First-principles data

hybrid DFT (HSE06) run on holmium orthoferrite (HoFeO3) (remark: 4f levels left out) finished: theoretical band gap = 3.6 eV; vs observed: optical gap 2.07 eV (taking the gap as direct, at room temperature, from a Tauc plot of absorbance, on a polycrystal)
DFT (r2SCAN) run on TiAuAl2 in P4/mmm finished: surface energy of the lowest termination of the easiest face = 1.56 J/m², work function of the lowest termination of the easiest face = 4.50 eV
DFT (r2SCAN) run on Ac5C2Br9 in P-1 finished: shear modulus = 14 GPa, Young's modulus = 37 GPa
r²SCAN+rVV10 run on K2Nb3Se6 in Amm2 finished: shear modulus = 31 GPa, Young's modulus = 78 GPa
DFT (r2SCAN) run on BaW2O6 in Cmcm finished: shear modulus = 81 GPa, Young's modulus = 211 GPa
DFT (r2SCAN) run on CaNi2Si3 in C2/m finished: density = 4.61 g/cm³, energy above competing phases = 54 meV/atom, cohesive energy = 4.76 eV/atom, states at Fermi level = 0.24 per eV per atom
DFT (r2SCAN) run on HfTaSi in Fmmm, point defect V_Hf (q = 0) finished: change of the net moment by a vacancy = 0.00 μB
r²SCAN+rVV10 run on BaMn2O4 in Pbcm finished: energy of formation = -2.4 eV/atom
DFT (r2SCAN) run on strontium bismuth titanate in Cmc21 finished: energy of formation = -2.5 eV/atom
r²SCAN+rVV10 run on Cu2GeSe2S in Imm2 finished: elongation of the equilibrium shape = 1.098, flatness of the equilibrium shape = 1.09, share of the equilibrium shape on its main form of face = 48 %, mean surface energy of the equilibrium shape = 0.48 J/m², formation energy of a 5 nm particle = -0.224 eV per atom, sphericity of the equilibrium shape = 0.88
DFT (r2SCAN) run on Zr2TiC2 in C2/m finished: energy of formation = -0.8 eV/atom
HSEsol run on HgCd15Zn16Se32 in I-4m2 finished: theoretical band gap = 1.7 eV
r²SCAN+U+rVV10 run on vanadium(III) oxychloride in Pmmn finished: shear modulus = 29 GPa, Young's modulus = 72 GPa
DFT (r2SCAN) run on Ti3CSe in Cmcm finished: density = 5.64 g/cm³, energy above competing phases = -20 meV/atom, cohesive energy = 5.86 eV/atom, states at Fermi level = 0.43 per eV per atom
a search for surface states (r²SCAN+rVV10) run on CdInPS in R3m (remark: may differ on a face or cut of like energy) finished: theoretical reach of empty surface states into the gap = 0.00 eV, theoretical reach of filled surface states into the gap = 0.06 eV, theoretical part of the gap that surface states fill = 0.06 eV
DFT (r2SCAN) run on (1 1 0)-oriented Zr6Co16Ge7 surface in Fm-3m finished: surface energy = 2.1 J/m2
DFT (r2SCAN) run on ZrIrSi in Pnma finished: surface energy of the lowest termination of the easiest face = 2.18 J/m²
r²SCAN+U run on LuV2O6 in P-1 finished: volume = 12 Å³/atom
DFT (r2SCAN) run on CuAl2-type AgIn2, point defect V_In (q = 0), indium chemical potential at its upper limit finished: defect formation energy = 0.7 eV
DFT (r2SCAN) run on YRhGe in Pnma, (101) surface finished: work function = 3.0 eV
r²SCAN+rVV10 run on (0 1 0)-oriented Na2Y2B2TeO10 surface in P21/c finished: semilocal ionisation energy = 5.78 eV, semilocal electron affinity = 1.88 eV
DFT (r2SCAN) run on Y16Si31P in Fmm2 finished: volume = 19 Å³/atom
DFT (r2SCAN) run on MgTi4Co5 in P4/mmm (remark: the magnetic order is undecided) finished: net moment = 0.3 μB/atom
DFT (r2SCAN) run on Cs2Li3GaO4 in Ibam finished: volume = 15 Å³/atom